rigid-ion Morse (force field) predicts that O₃Sc₂ (#12) (ε_[001] = -1.2%, uniaxial) has a volume of 12.1 Å³ per atom. Measurements on unstrained O3Sc2 (Ia-3) find a volume of 11.89 Å³/atom (296 K, diffraction).
BLYP predicts that Ga₂MnRu (#123) (remark: doubtful: it includes the strain energy of another functional's geometry) has an energy of formation of 0.01 eV per atom.
rev-vdW-DF2 predicts that MoSe₃TaTe (#156) (ε_[11̄00] = -1.5%, uniaxial) has a mean transverse strain of 0.353 %.
DFT-PBEsol gives CdZn3S2Te2 (Cmm2) (-2% biaxial strain in the (010) plane) an energy relative to the unstrained cell of 6.582 meV/atom and a mean in-plane stress, positive in tension of -2.021 GPa.
GLLB-SC gives AlAs (biaxially strained by -0.8% in the (110) plane) (remark: doubtful: the result may have an error that comes from the set-up or the analysis) a mean electron mass of 0.33 electron masses. Experiment gives unstrained AlAs (F-43m) an electron mass of 0.71 m_e (low temperature).
DFT-r2SCAN gives ferroelectric LiNbO₃ (ε_[11̄00] = -1%, uniaxial) a lowest optical phonon at the zone centre (negative if imaginary) of 156.7 cm⁻¹, a mean electronic relative permittivity of 4.905 and a long-wavelength refractive index (mean over directions) of 2.215. As measured, unstrained LiNbO3 (R3c) has an electronic permittivity of 4.5 (single crystal, at 1060 nm, square of refractive index at 1.06 um) and a refractive index of 2.3 (at 488 nm, 298 K).
BLYP gives FeCoPtMn (Pmmm) (remark: not the ground state) a net moment of 1.06 μB per atom.
DFT-r2SCAN gives MoO3 (Pm-3m) (on the lattice of OsO3) a shear modulus (Hill average) of 131.5 GPa, a Young's modulus (Hill average) of 342.0 GPa, an elastic constant C11 of 712.6 GPa, an elastic constant C12 of 72.18 GPa and an elastic constant C44 of 65.24 GPa.
DFT-PBE gives Pb3ZrTi2O9 (P4/mmm) a lattice constant a of 4.064 Å, a lattice constant c of 12.06 Å, a density of 7.939 g/cm³ and a mean distance to the nearest neighbour of 2.151 Å.
DFT-PBEsol predicts that CoIrNi₂Si₄ (#6) (biaxially strained by -2.4% in the (001) plane) has a volume of 12.1 Å³ per atom.
rev-vdW-DF2 gives MoSe₈W₃ (#25) a lattice constant a of 3.303 Å, a lattice constant b of 13.07 Å, a lattice constant c of 5.721 Å, a density of 8.598 g/cm³, a mean distance to the nearest neighbour of 2.544 Å and a shortest distance from Se to its first shell of neighbours of 2.540 Å.
r²SCANh gives O₆Pb₂ScTa (#25) a computed smallest direct gap of 3.849 eV.
DFT-r2SCAN predicts that MgV2Nb2O9 (Cmc21) has a largest spin moment on one atom of 1.810 μB.
PET-OMat-S (machine-learned potential) gives CuGeMg₂ (#216) a volume of 17.4 Å³ per atom.
DFT (LDA) predicts that Ti3MoSi2C6 (C2) (+1% biaxial strain in the (001) plane) has a density of states within about 0.4 eV of the Fermi level of 0.464 states/eV per atom.
SevenNet-0+D3(BJ) (machine-learned potential) gives KLaTi2O6 (P4/mmm) an energy of formation of -3.18 eV per atom.
DFT-PBE gives Al₈Cu₂IrNi₅ (#65) (uniaxial [100] strain of +2.4%, laterally clamped) a density of states within about 0.4 eV of the Fermi level of 0.373 states/eV per atom.
DFT-r2SCAN gives C₄HfMo₂Ti (#12) a lattice constant a of 10.39 Å, a lattice constant b of 3.094 Å, a lattice constant c of 5.436 Å, a density of 8.985 g/cm³, a mean distance to the nearest neighbour of 2.153 Å and a β of the conventional cell of 99.50 °.
MACE-MPA-0 (machine-learned potential) gives Ba₂NbO₆Ti (#123) (at a pressure of 5 GPa) a lowest optical phonon at the zone centre (negative if imaginary) of 82.93 cm⁻¹.
DFT (LDA) predicts that GaIn₃Te₄ (#156) (biaxially strained by +2% in the (0001) plane, cell otherwise fixed) has an energy relative to the unstrained cell of 6.019 meV/atom and a mean in-plane stress, positive in tension of 1.391 GPa.
DFT-PBEsol gives AlGaN₂ (#166) (biaxially strained by +2% in the (0001) plane, cell otherwise fixed) a lowest optical phonon at the zone centre (negative if imaginary) of 174.6 cm⁻¹, a mean electronic relative permittivity of 6.606, a long-wavelength refractive index (mean over directions) of 2.570 and a birefringence (extraordinary less ordinary index) of -0.019. When Al0.5Ga0.5N (alloy, P63mc) is measured, the electronic permittivity is 4.4 (film, in the basal plane, infrared ellipsometry).
PET-MAD-S 1.6 (machine-learned potential) predicts that α-MoSi₂ (#139) (ε_[001] = +2.4%, uniaxial) (remark: without LO-TO splitting) has a top optical phonon of 387 cm⁻¹. In the lab, unstrained MoSi2 (I4/mmm) shows a highest zone-centre phonon of 440 cm⁻¹ (Raman scattering).
optB88-vdW predicts that GaSc4N5 (I4/m) has a volume of 11.2 Å³ per atom.
SevenNet-l3i5 (machine-learned potential) predicts that GeSi₄ (#12) (ε_[010] = +1%, uniaxial) has an energy relative to the unstrained cell of 0.785 meV/atom and a uniaxial stress, positive in tension of 1.194 GPa.